First-principles data

compound	symmetry	theory	result	measured
Ag4Au3Sn2	C2/m	r2SCAN meta-GGA	Ag 4d partial density of states at the Fermi level per eV per Ag atom 0.054; Au 5d partial density of states at the Fermi level per eV per Au atom 0.087; Sn 5s partial density of states at the Fermi level per eV per Sn atom 0.099; Sn 5p partial density of states at the Fermi level per eV per Sn atom 0.54	-
FeRu3Si2	P4/mmm, no. 123	r2SCAN meta-GGA	ρλ along the worst axis 89.0 ×10⁻¹⁶ Ω m²	-
nantokite (copper monochloride)	-	r2SCAN meta-GGA	calculated Eg 0.97 eV	band gap = 3.4 eV (0 K)
Y12Fe6Sn	Im-3	r2SCAN meta-GGA	shear modulus of elasticity 26.6 GPa; Young's modulus (Y) 68.6 GPa; lateral contraction ratio ν 0.29; volumetric mass density 5.31 g/cm^3; K 55.0 GPa; universal anisotropy index A^U 0.10	-
Ta3MoGa2C2	P3m1, no. 156	r2SCAN meta-GGA	interband contribution to ε2 at 3 eV 18; interband contribution to ε2 at 5 eV 8.8	-
Hf4NiP	P4/mcc, no. 124	r2SCAN meta-GGA	electron occupation of the 5d subshell per hafnium atom 3.1; occupied Hf 5d band center relative to the Fermi level -1.92 eV; electron occupation of the 3d subshell per nickel atom 8.7; occupied Ni 3d band center relative to the Fermi level -2.55 eV; electron occupation of the 3p subshell per phosphorus atom 3.6; occupied P 3p band center relative to the Fermi level -4.60 eV	-
Ag2HgO2	P43212, no. 96	r2SCAN meta-GGA	atomic volume 16.2 A^3/atom	volume = 16.05 Å³/atom (diffraction)
LaZn2Al6	P4/mmm, no. 123	r2SCAN meta-GGA	average Bader volume of La 22.7 Å3; average Bader volume of Zn 21.5 Å3; average Bader volume of Al 16.3 Å3	-
M-type ytterbium orthotantalate	-	r2SCAN meta-GGA	atomic volume 11.9 A^3/atom	volume = 11.89 Å³/atom (diffraction)
Pr2Bi	I4/mmm, no. 139	r²SCAN+rVV10	real part of the relative permittivity at 633 nm 7.4; dielectric loss factor ε″ at 633 nm wavelength 12	-
CoSnTeO6	P-31c, no. 163	HSE06 hybrid DFT	calculated Eg 3.09 eV	-
V3Mo2Au	P4/mmm, no. 123	r²SCAN+SOC	MAE per unit volume -2.51 MJ/m³; magnetocrystalline energy -0.70 meV per magnetic atom	-